{"formula": "TaVN2", "sg": "P-6m2", "xc": "DFT (PBE)", "remark": "without LO-TO splitting", "highest zone-center phonon [cm-1]": 628}
{"formula": "LiGaTe2", "sg": "R3m", "xc": "PET-OMat-S (machine-learned potential)", "remark": "without LO-TO splitting", "highest zone-center phonon [cm-1]": 374, "experimental value": "LiGaTe2 (I-42d): highest zone-centre phonon 340 cm⁻¹ (Raman and infrared spectra)"}